hybrid DFT (HSE06) predicts that MoO3 (space group P-62m) has a calculated E_gap of 3.15 eV. In experiments on MoO3 (Pnma), the band gap is 2.8 eV (powder, diffuse reflectance).
DD-r2SCANH with spin-orbit coupling gives Hg1 O8 Tc2 (space group P-3) an E_g^dir − E_g (DD-r2SCANH) of 0.16 eV.
DFT (r2SCAN) predicts that Cs1 Cu1 S1 Se1 Te2 (space group P2_12_12_1) has a mean atomic volume of 33.0 Å3/atom.
DFT (r2SCAN) gives Ca3 In1 O4 (space group Fm-3m) a ρ of 4.39 g/cm^3 and an atomisation energy per atom of 5.21 eV per atom.
r2SCAN+D4 predicts that F2 N2 Y3 (space group Cmcm) (remark: the magnetic order is undecided) has a largest atomic magnetic moment of 0.08 Bohr magnetons, a magnetisation μ_0M of 0.06 T and an absolute spin polarisation at the Fermi level of 44 %.
DFT (r2SCAN) gives A15 wolfram a ρ of 18.92 g/cm^3, an atomisation energy per atom of 7.86 eV per atom and a total density of states (TDOS) at E_F of 0.302 per eV per atom. In the lab, it shows a density of 18900 kg/m³ (β-W). In the lab, W (Im-3m) shows a cohesive energy of 200 kcal/mol (0 K).
hybrid DFT (HSE06) predicts that Ag3 Ir5 S9 (space group C2/m) has a total magnetic moment per atom of 0.00 μ_B/atom.
r2SCAN+rVV10 predicts that Be4VS5 (space group P3m1) (temperature: 300, grain: 20) has a four-phonon scattering fraction for heat-carrying modes at 300 K from the Boltzmann transport equation with r2SCAN of 10.3 % and a phonon mean free path at which the normalized cumulative κ_L reaches 0.5 (BTE with r2SCAN, T = 300 K) of 27.9 nm.